## Rh6BiSbAs3 [P-6m2]
PBEsol results
logarithmically averaged phonon energy ħω_log: 13.0 meV
intrinsic London penetration depth: 74 nm
coherence length ξ of the defect-free superconductor: 635 nm
twice the first moment of the Eliashberg function α²F(ω): 111 meV²

## Cs3Ag2Ge2Cl9 [Cm]
DD-r²SCANH with spin-orbit coupling results
calculated band gap: 3.26 eV

## Li3MnCuAs2 [Pmm2, orthorhombic]
r2SCAN results
cell volume per atom: 15.2 Å³/atom

## sodium tellurite (Na2TeO3) [P21/c, monoclinic]
r2SCAN results
cell volume per atom: 14.4 Å³/atom
experimental value: volume 14.67 Å³/atom (diffraction)

## Te7O12F4 [C2/c, monoclinic]
HSE06 results
calculated minimum direct band gap: 4.41 eV
calculated E_g^SOC: 4.25 eV

## In3AlAs2Te3 [Cm, monoclinic]
a calculation of effective masses (r²SCAN on HSE06's structure, without spin-orbit coupling) results
remark: or more
hole effective mass in the heaviest direction: 50 m0

## Mg2SbI [P-3m1, trigonal]
r²SCAN+rVV10 results
electron band mass: 0.51 m0

## CsCuCd3Te4 [Cm]
r²SCAN+rVV10 results
ρ: 5.67 g cm⁻³
E_coh per atom: 2.64 eV per atom